First-principles data

With r2SCAN, we obtain for monoclinic Y₈Sc₂₃TcO₄₈ [P2] a V/N of 12.6 Å3/atom.

Calculations on orthorhombic FeIrO₄ [Cmmm] with r²SCANh yield a V/N of 10.5 Å3/atom.

With r2SCAN, we obtain for trigonal LiAgTiF₆ [P3̄1c] a V/N of 13.2 Å3/atom.

Calculations on rhombohedral ordered Cd₀.₈Zn₀.₂S [R3m] with r2SCAN yield a V/N of 24.1 Å3/atom.

Experimentally, BaHgO2 (P6322) has a volume of 20.59 Å³/atom (diffraction). With r2SCAN, we obtain for BaHgO2 [R-3m] a V/N of 23.9 Å3/atom.

With r2SCAN, we obtain for cubic Sc₃Ni₆Ge₂ [Im3̄m] a V/N of 14.0 Å3/atom.

With r2SCAN, we obtain for orthorhombic CaPtSi₂ [Cmcm] a V/N of 18.6 Å3/atom.

Calculations on orthorhombic Y₄GeTe₃ [Cmmm] with r²SCAN+rVV10 yield a V/N of 28.2 Å3/atom.

With r2SCAN, we obtain for Th3Pb [Pm-3m] a V/N of 30.8 Å3/atom.

With r2SCAN, we obtain for Ru4Rh3 [P63/m] a V/N of 13.6 Å3/atom.

Calculations on rhombohedral Sc₃AsTe₂ [R3̄m] with r2SCAN yield a V/N of 23.7 Å3/atom.

Calculations on hexagonal Nb₃MoSe₈ [P6₃/mmc] with r²SCAN+rVV10 yield a V/N of 21.5 Å3/atom.

Calculations on monoclinic Hg₂Tl₇ [C2/m] with r²SCAN+rVV10 yield a V/N of 28.1 Å3/atom.

Calculations on SrCd3O4 [Pm-3m] with r²SCAN+rVV10 yield a V/N of 13.9 Å3/atom.

Calculations on Mg2Cd3Se5 [Cmc21] with HSE06 yield a V/N of 27.9 Å3/atom.

Calculations on Sc3Rh4Si4 [Immm] with r2SCAN yield a V/N of 15.5 Å3/atom.

Calculations on orthorhombic zirconium molybdate phosphate [Pbcn] with HSE06 yield a V/N of 15.8 Å3/atom.

With r2SCAN, we obtain for hexagonal MgNi₆Ga₆ [P6/mmm] a V/N of 13.1 Å3/atom.

When Cr7Se8 (C2/m) is measured, the volume is 18.64 Å³/atom (diffraction). With r2SCAN, we obtain for monoclinic Cr₇Se₈ [C2/m] a V/N of 19.6 Å3/atom.

With r2SCAN, we obtain for rhombohedral Pr₂Mn₄Co₁₃ [R3m] a V/N of 13.7 Å3/atom.

With r²SCAN+rVV10, we obtain for La4Bi2Te [I-42d] a V/N of 33.1 Å3/atom.

With r²SCAN+rVV10, we obtain for tetragonal TcIr₈ [I4/mmm] a V/N of 14.1 Å3/atom.

With r2SCAN, we obtain for orthorhombic Ti₃GeO₈ [Cmmm] a V/N of 10.1 Å3/atom.

In the lab, Ca3AsN (Pnma) shows a volume of 21.45 Å³/atom (diffraction). With r2SCAN, we obtain for cubic Ca₃AsN [Pm3̄m] a V/N of 21.2 Å3/atom.